tetragonal Cs3NiO2 (P42/mnm) / SevenNet-0 (machine-learned potential) / mean atomic volume: 29.7 Å³ per atom
tetragonal Ta2V2Si4As3P (I4mm) / HSE06 / mean atomic volume: 14.7 Å³ per atom
Sc3PBi2 (P-3m1) / r2SCAN / mean atomic volume: 24.1 Å³ per atom
monoclinic InGaAl2BP5 (Cm) / PBEsol / mean atomic volume: 19.2 Å³ per atom
tetragonal BaMgAg5P2 (P4/mmm) / PBEsol / mean atomic volume: 19.3 Å³ per atom
V4GaSi (P4/mmm) / LDA / mean atomic volume: 12.7 Å³ per atom
V2Ru3Ir3 (R-3m) / PBEsol / mean atomic volume: 13.4 Å³ per atom
SnHg2Zn3S6 (C2) / PBEsol / mean atomic volume: 18.5 Å³ per atom
tetragonal CsCu2P (I41/amd), 1 GPa / r2SCAN / mean atomic volume: 29.1 Å³ per atom
tetragonal Rb2TlAlCl6 (P4/mmm) / PET-OMat-S (machine-learned potential) / mean atomic volume: 32.7 Å³ per atom
tetragonal ZnV2O4 (I41/amd) / PBEsol / mean atomic volume: 10.3 Å³ per atom; vs measured: ZnV2O4 (Fd-3m): volume = 10.62 Å³/atom (diffraction)
monoclinic S (sulfur) (P21/c) / r2SCAN+D3(BJ) / mean atomic volume: 24.3 Å³ per atom; vs measured: volume = 26.50 Å³/atom (diffraction)